First-principles data

We ran GW (G0W0@PBE) on YF3 (Pm-3m) (started as R32) and found that its calculated lowest direct bandgap is 11.24 eV.
When InSc$_5$N$_6$ (C2/m) is calculated with r²SCAN, the calculated lowest direct bandgap is 1.625 eV.
When Zr5SiN8 (I-4) is calculated with HSE06@PBE, the calculated lowest direct bandgap is 2.527 eV.
When BaCaW₂O₈ (I-4, tetragonal) ((001)-plane biaxial strain: -1.5%) is calculated with GGA-PBEsol, the calculated lowest direct bandgap is 4.270 eV.
When ScGaN$_2$ (P3m1) (at the lattice parameters of GaAlN$_2$) is calculated with HSE, the calculated lowest direct bandgap is 4.540 eV.
We ran PBE0 on Mo2S2SeTe (P3m1) (+0.5% biaxial strain in the (0001) plane) and found that its calculated lowest direct bandgap is 2.215 eV.
We ran HSE06@PBE on Si2GeO6 (C222) (-0.8% biaxial strain in the (001) plane) and found that its calculated lowest direct bandgap is 6.609 eV.
When ZnGeN$_2$ (P2$_1$/c) is calculated with HSEsol, the calculated lowest direct bandgap is 2.696 eV. In the lab, ZnGeN2 (Pna21) shows a band gap of 3.2 eV (powder, diffuse reflectance at room temperature).
When InCu$_2$ScO$_4$ (C2/m) is calculated with DFT-LDA, the calculated lowest direct bandgap is 1.386 eV.
We ran GGA-PBE on Cd$_2$MgCaCl$_8$ (P2/m) (applied [010]–[100] shear of +2.25%) and found that its calculated lowest direct bandgap is 3.813 eV.
When Na$_3$ClI$_2$ (P$\bar{3}$m1) (under biaxial strain of -1.5% in the (0001) plane) is calculated with HSE06@PBE, the calculated lowest direct bandgap is 4.124 eV.
When beta-FeP$_4$ (C2/c) is calculated with GGA-PBE, the calculated lowest direct bandgap is 1.006 eV. As measured, FeP4 (monoclinic, P21/c) has a band gap of 0.32 eV (300 K, thermal gap, twice the resistivity activation energy, resistivity vs temperature).
We ran HSE06@PBE on GaIn$_3$Se$_4$ (P3m1) ((0001)-plane biaxial strain: +2%, cell clamped out of plane) and found that its calculated lowest direct bandgap is 0.533 eV.
When TiHfO4 (Cmmm) is calculated with PBE0, the calculated lowest direct bandgap is 4.539 eV.
We ran PBEsol+D3(BJ) on AlGa$_2$P$_2$As (P3m1) (under biaxial strain of -2.4% in the (0001) plane) and found that its calculated lowest direct bandgap is 1.380 eV.
We ran WC on CaBe2As2 (P-3m1) (+2% uniaxial strain along [0001], other dimensions held) and found that its calculated lowest direct bandgap is 1.116 eV.
We ran PBE+D3 on quartz (SiO$_2$) (P3$_2$21) and found that its calculated lowest direct bandgap is 6.540 eV. In the lab, SiO2 (P42/mnm) shows an optical gap of 8.75 eV (single crystal, 290 K, optical absorption threshold).
When TiGa$_2$O$_5$ (C2/c) ([010] axis strained uniaxially by +0.8%) is calculated with PBE0, the calculated lowest direct bandgap is 4.885 eV.
We ran GGA-PBE on Zn$_5$MgO$_6$ (P3m1) and found that its calculated lowest direct bandgap is 1.231 eV.
When GeSi$_2$ (P$\bar{3}$m1) is calculated with GGA-PBE, the calculated lowest direct bandgap is 1.094 eV.
When AlIn$_2$P$_2$As (P3m1) (under biaxial strain of +3% in the (0001) plane) is calculated with GW (G0W0@PBE), the calculated lowest direct bandgap is 0.888 eV.
We ran DFT-LDA on Sc$_3$InO$_6$ (Cm) and found that its calculated lowest direct bandgap is 3.644 eV.
When Ge$_3$Si$_5$ (P3m1) is calculated with GGA-PBE, the calculated lowest direct bandgap is 0.389 eV.
We ran DFT-LDA on a nanosheet of WMoS$_4$ and found that its calculated lowest direct bandgap is 1.704 eV.